First-principles data

r2SCAN gives CoAcSi<sub>3</sub> [I4mm] an E<sub>f</sub> of -0.50 eV per atom.

r2SCAN+rVV10 gives AgBOS [P2<sub>1</sub>] an E<sub>f</sub> of -1.12 eV per atom.

r2SCAN gives Pb2Mo3O8 [R3m] a ρ<sub>calc</sub> of 7.15 g/cc, an E<sub>hull</sub> (compound itself excluded from the hull) of 23 meV/atom and an E<sub>coh</sub> of 5.34 eV per atom.

the study of adsorption in BEEF-vdW (on RPBE's structures) predicts that the (10-10) surface of PbPt<sub>4</sub>Sb<sub>3</sub> [P6<sub>3</sub>/mmc] (slab: large) has a σ<sub>BEEF</sub>-vdW(ΔE<sub>ads</sub>(H)) of 0.12 eV.

r2SCAN+rVV10 predicts that the hydrogen interstitial (H<sub>i</sub>) in Mo<sub>3</sub>InTe<sub>3</sub> [P6<sub>3</sub>/m] has a change in cell volume induced by one extra hydrogen atom of 1.4 Å^3 and a total magnetic moment of the cell with one extra H atom relative to the pristine cell of 0.00 μ_B.

r2SCAN+rVV10 predicts that NaSrSb [F-43m] has a bulk modulus K of 27 GPa.

r2SCAN predicts that Y<sub>4</sub>Ca<sub>5</sub>Ge<sub>10</sub> [Cmmm] has a V/N of 23.4 Å³ per atom.

r2SCAN gives W<sub>7</sub>In<sub>8</sub>Se<sub>14</sub>S<sub>8</sub> [P-6] a net magnetization of 0.00 μ_B/atom.

r2SCAN gives Sc<sub>4</sub>Pt<sub>3</sub>PdO<sub>14</sub> [C2/m] a ρ<sub>calc</sub> of 7.58 g/cc, an E<sub>hull</sub> (compound itself excluded from the hull) of 94 meV/atom and an E<sub>coh</sub> of 5.54 eV per atom.

RPBE predicts that the (001) surface of Pd<sub>18</sub>P<sub>23</sub>S<sub>13</sub> [P1] (slab: large) has a H adsorption energy (RPBE) of -0.63 eV, a S adsorption energy (RPBE) of 0.76 eV and a RPBE adsorption energy difference E<sub>ads</sub>(H) − E<sub>ads</sub>(S) of -1.39 eV.

r2SCAN+rVV10 gives the (001) surface of Ta<sub>2</sub>Sc<sub>7</sub>N<sub>11</sub> [P4/mmm] an E<sub>vac</sub> − E<sub>F</sub> of 4.17 eV.

Experimentally, BeS (F-43m) has a bulk modulus of 105 GPa. r2SCAN gives BeS [R3m] a bulk modulus K of 97 GPa.

r2SCAN+D4 gives the (10-11) surface of LiSbS2 [R-3] an IP of 5.44 eV.

r2SCAN predicts that InAlSiS4 [I222] has an energy gain upon hole self-trapping of 0.17 eV and a separation between the STH level and the top of the valence band of 0.93 eV.

r2SCAN predicts that TaCr<sub>7</sub>GaZn<sub>23</sub>N<sub>32</sub> [Cm] has a net magnetization of 0.00 μ_B/atom.

r2SCAN gives Zr<sub>4</sub>NiTe<sub>8</sub> [P-3m1] a largest atomic magnetic moment of 0.70 μ_B, a magnetic polarization J of 0.00 T, an absolute spin polarisation at the Fermi level of 0.00 % and an energy gain of the FM state over the most stable alternative spin configuration of -14 meV per magnetic atom.

r2SCAN gives Ba2TaP3 [Pnma] a net magnetization of 0.00 μ_B/atom.

r2SCAN+rVV10 predicts that Si<sub>2</sub>O<sub>3</sub>S [C2/m] has a modulus of rigidity of 8 GPa and a Young's modulus of 22 GPa.

r2SCAN gives Ag6Al10B [R3m] a net magnetization of 0.00 μ_B/atom.

HSE06 gives HfMgLi<sub>2</sub>O<sub>4</sub> [P2/c] a calculated lowest direct bandgap of 6.77 eV.

r2SCAN gives TaTi<sub>2</sub>Ge<sub>2</sub>C<sub>2</sub> [P-3m1] a calculated energy band gap of 0.00 eV.

PET-MAD, on structures that it relaxed and DFT didn't gives the (110) surface of AlCoFeSi [F-43m] (remark: on (110), O next to Al and Fe, H to Al, Co and Fe) a dissociative adsorption energy of H<sub>2</sub>O with fragments on neighboring sites, relaxed and evaluated with a machine-learned potential of -0.93 eV.

r2SCAN predicts that Co<sub>6</sub>Fe<sub>4</sub>MnSi [Immm] has a largest atomic magnetic moment of 3.35 μ_B, a magnetic polarization J of 2.13 T, an absolute spin polarisation at the Fermi level of 62 % and an energy gain of the FM state over the most stable alternative spin configuration of 134 meV per magnetic atom.

HSE06 predicts that LuSbO<sub>3</sub> [Pnma] has a calculated energy band gap of 3.60 eV.

r2SCAN+rVV10 gives the (112) surface of Na6Bi2O [C2/c] a surface energy of 0.45 J/m^2.

HSE06 gives ordered Sr<sub>2.5</sub>Ca<sub>0.5</sub>SiO<sub>5</sub> [P4cc] a calculated energy band gap of 5.28 eV.

r2SCAN predicts that Zr<sub>4</sub>C<sub>3</sub>O [Pm-3m] has a bulk modulus K of 234 GPa.

r2SCAN predicts that V<sub>2</sub>Ba<sub>4</sub>O<sub>8</sub>Te [I-42d] has a V/N of 22.2 Å³ per atom.

HSE06 predicts that ordered K<sub>0.5</sub>Na<sub>0.5</sub>GaO<sub>2</sub> [P222<sub>1</sub>] has a calculated lowest direct bandgap of 4.60 eV, a calculated band gap including spin-orbit coupling of 4.59 eV, a ρ<sub>calc</sub> of 3.88 g/cc and an E<sub>hull</sub> (compound itself excluded from the hull) of 30 meV/atom.

rev-vdW-DF2 predicts that Th<sub>2</sub>CsAs<sub>3</sub> [P-3m1] has a net magnetization of 0.00 μ_B/atom.

r2SCAN+rVV10 predicts that ordered Mg<sub>0.5</sub>Cd<sub>0.5</sub>Te [Pna2<sub>1</sub>] has a calculated energy band gap of 2.17 eV.

r2SCAN, harmonic predicts that Ni<sub>3</sub>Ge<sub>2</sub> [P-6m2] has a r2SCAN wavenumber of the lowest Γ-point optical phonon (negative when imaginary) of 91 cm^-1, a frequency of the top phonon branch at Γ at the r2SCAN level, ignoring LO-TO splitting of 340 cm^-1, an ω<sub>min</sub> at cell-doubling q-points (r2SCAN, negative if imaginary) of 51 cm^-1, a r2SCAN imaginary soft-mode frequency (most negative value, 0 if none) of 0 cm^-1, a r²SCAN maximum phonon frequency ω<sub>max</sub> of 358 cm^-1 and a mean phonon wavenumber at the r²SCAN level of 177 cm^-1.